Crystal; Symmetry; Case; Theory; Remark; Result; observed
cesium hexaiodostannate; Fm3̄m; geometry optimized at the r²SCAN+rVV10 level; r2SCAN with spin-orbit coupling; -; theoretical direct gap Eg^dir 0.21 eV; -
Rh; Fm-3m; -; r²SCAN; -; a 3.801 Å; a = 3.8 Å (cubic close packed, electrolytically deposited)
indium(I) bromide; Cmcm; -; HSEsol; -; static dielectric constant κ 42; static permittivity 34.7
MgO; Fm-3m; -; HSE06; -; a 4.202 Å; a = 4.2 Å (rock salt, powder XRD)
Os2Si3; Pbcn; -; r2SCAN+rVV10, corrected for spin-orbit coupling; -; enthalpy of formation -0.4 eV/atom; formation enthalpy -49.5 kcal/mol (298 K)
double perovskite AlCa₂NbO₆; -; -; PBE0; -; "a 5.353 Å; b-axis lattice constant 5.417 Å; unit-cell edge length c 9.286 Å; lattice parameter β 125.09 deg"; a = 5.378, b = 5.415 Å (X-ray powder diffraction, on the paper's own axes)
CsS₂Sb; P2₁/c; -; vdW-DF-cx; -; enthalpy of formation -0.8 eV/atom; -
tetragonal ADA (ammonium dihydrogen arsenate); -; -; revTPSS; -; volume per atom 10 Å³/atom; volume 9.53 Å³/atom (diffraction)
AsISe; P2₁/c; -; r2SCANh; -; "a 9.253 Å; b-axis lattice constant 4.369 Å; unit-cell edge length c 13.266 Å; lattice parameter β 131.72 deg"; -
AlB2-type manganese diboride; -; -; LAK; -; volume per atom 8 Å³/atom; volume 7.93 Å³/atom (diffraction)
copper aluminum ditelluride; I4̄2d; -; r2SCAN0; -; enthalpy of formation -0.6 eV/atom; -
langbeinite thallium cadmium sulfate; -; -; SCAN; -; bulk elastic modulus 42 GPa; -
C40 chromium disilicide; -; -; GGA-PBEsol; -; enthalpy of formation -0.5 eV/atom; formation enthalpy -24 kcal/mol, or -0.347 eV/atom (C40)
beta-K2SO4-type thallium selenate; -; -; r2SCAN0; it relaxed far from the starting structure; "isotropic shear modulus 6.01 GPa; isotropic Young's modulus 16.4 GPa; isotropic Poisson's ratio 0.367; elastic constant C11 22.5 GPa; elastic constant C12 17.2 GPa; elastic constant C13 15.7 GPa"; -
GeLi₂PbS₄; I4̄2m; based on the r2SCAN crystal structure; r2SCAN with spin-orbit coupling; -; theoretical band gap Eg 1.7 eV; band gap 2.41 eV
KPb2Cl5; P21/c; -; HSEsol; "it relaxed far from the starting structure; without LO-TO splitting"; highest optical phonon frequency at Γ 219 cm-1; -